Computed values

gallium vanadate in Pnc2, Si on the Ga site (Si_Ga), 25% Si by DD-RSH-CAM (remark: doubtful) → calculated widest band gap in the vicinity of the Fermi level 3.701 eV
Cs2PdBi2 in C2/c by DD-PBE0 → calculated widest band gap in the vicinity of the Fermi level 1.198 eV, calculated E_LUMO − E_HOMO 1.198 eV
MgCdZn4S6 in P3m1 by HSE → calculated widest band gap in the vicinity of the Fermi level 2.829 eV, calculated E_LUMO − E_HOMO 2.829 eV
ZnAl2SeTe3 in P1, Ga on the Al site (Ga_Al) (site 2 of 2), 25% Ga by HSE → calculated widest band gap in the vicinity of the Fermi level 1.996 eV, calculated E_LUMO − E_HOMO 1.996 eV
GaAl5P3Sb3 in Pmm2 by DD-r²SCANH → calculated widest band gap in the vicinity of the Fermi level 0.930 eV, calculated E_LUMO − E_HOMO 0.930 eV
AgCuHgGeS4 in I-4, Pt on the Cu site (Pt_Cu), 1 in 4 by HSE → calculated widest band gap in the vicinity of the Fermi level 0.242 eV, calculated E_LUMO − E_HOMO 0.000 eV
Gd3CoAlS7 in P63 by r²SCAN → calculated widest band gap in the vicinity of the Fermi level 0.688 eV, calculated E_LUMO − E_HOMO 0.000 eV
BaSiO3 in P212121, Ge substituting for Si, 1 in 8 by vdW-DF-cx → calculated widest band gap in the vicinity of the Fermi level 4.521 eV, calculated E_LUMO − E_HOMO 4.521 eV
baddeleyite-type TiO2 in P21/c, Lu substituting for Ti, 1 in 8 by HSE → calculated widest band gap in the vicinity of the Fermi level 3.627 eV, calculated E_LUMO − E_HOMO 0.000 eV [expt.: undoped TiO2 (anatase, I41/amd): band gap = 3.28 eV (commercial powder, 9 m2/g)]
YSc2In3N6 in P4/mmm by GGA-PBEsol → calculated widest band gap in the vicinity of the Fermi level 0.250 eV, calculated E_LUMO − E_HOMO 0.250 eV
Mg2Cd3ZnSe6 in Cm by SCAN+rVV10 → calculated widest band gap in the vicinity of the Fermi level 1.645 eV, calculated E_LUMO − E_HOMO 1.645 eV
HfSnO4 in Pmmm, neutral O vacancy (V_O) (next to 1 Hf and 2 Sn), 24-atom cell by HSE → calculated widest band gap in the vicinity of the Fermi level 1.655 eV, calculated E_LUMO − E_HOMO 1.655 eV
vacancy-ordered double perovskite rubidium hexachlorostannate by r²SCAN → calculated widest band gap in the vicinity of the Fermi level 2.988 eV, calculated E_LUMO − E_HOMO 2.988 eV [expt.: optical gap = 4.42 eV (powder, diffuse reflectance)]
Ca2LaRuO6 in Pc, Sr on the Ca site (Sr_Ca) (6-fold site), 1 in 8 by HISS (remark: not the ground state) → calculated widest band gap in the vicinity of the Fermi level 3.414 eV, calculated E_LUMO − E_HOMO 3.414 eV, total magnetization of the cell 12 Bohr magnetons, maximum local spin moment 1.966 Bohr magnetons
Cu2TeBr6 in R-3, neutral Cu vacancy (V_Cu), 36-atom cell by DD-PBE0 → calculated widest band gap in the vicinity of the Fermi level 1.767 eV, total magnetization of the cell 1 Bohr magnetons, maximum local spin moment 0.307 Bohr magnetons
orthorhombic Ba2SiO4 in Pnma, S substituting for O (site 2 of 3), 1 in 16 by HSE → calculated widest band gap in the vicinity of the Fermi level 5.859 eV, calculated E_LUMO − E_HOMO 5.859 eV
Sr3Sn2O7 in Cmcm, Ca on the Sr site (Ca_Sr) (8-fold site), 1 in 6 by MS0 → calculated widest band gap in the vicinity of the Fermi level 3.033 eV, calculated E_LUMO − E_HOMO 3.033 eV
ordered Ga0.375Al0.625As in Pm, neutral As vacancy (V_As) (site 5 of 8), 64-atom cell by HSE → calculated widest band gap in the vicinity of the Fermi level 1.210 eV, calculated E_LUMO − E_HOMO 0.000 eV
V2Te9 in C2/c by SCAN0 (remark: doubtful: a missing or small moment may come from starting with too little spin, or none) → calculated widest band gap in the vicinity of the Fermi level 1.589 eV, calculated E_LUMO − E_HOMO 1.589 eV
YIrZn4 in F-43m, neutral Y on the Zn site (Y_Zn), 24-atom cell by BLYP → calculated widest band gap in the vicinity of the Fermi level 0.423 eV, calculated E_LUMO − E_HOMO 0.000 eV
Mg2AgInS4 in I-42m by HISS → calculated widest band gap in the vicinity of the Fermi level 3.326 eV, calculated E_LUMO − E_HOMO 3.326 eV
Pb2CdTe3 in P-3m1, neutral Te vacancy (V_Te) (next to 3 Cd and 3 Pb), 24-atom cell by HSE → calculated widest band gap in the vicinity of the Fermi level 0.625 eV, calculated E_LUMO − E_HOMO 0.066 eV, total magnetization of the cell 0.000 Bohr magnetons, maximum local spin moment 0.000 Bohr magnetons
ordered W0.25Mo0.75S0.25Se1.75 in P3m1, neutral Se vacancy (V_Se) (site 2 of 7), 36-atom cell by GW (G₀W₀@PBEsol) → calculated widest band gap in the vicinity of the Fermi level 1.004 eV, calculated E_LUMO − E_HOMO 1.004 eV
scheelite-type barium molybdate, P on the Mo site (P_Mo), 1 in 4 by PBEsol+SOC → calculated widest band gap in the vicinity of the Fermi level 3.474 eV, calculated E_LUMO − E_HOMO 0.052 eV [expt.: undoped BaMoO4 (scheelite, I41/a): optical gap = 4.3 eV (powder, solid-state synthesis at 900 C, crystallite size 154 nm, UV-Vis absorption)]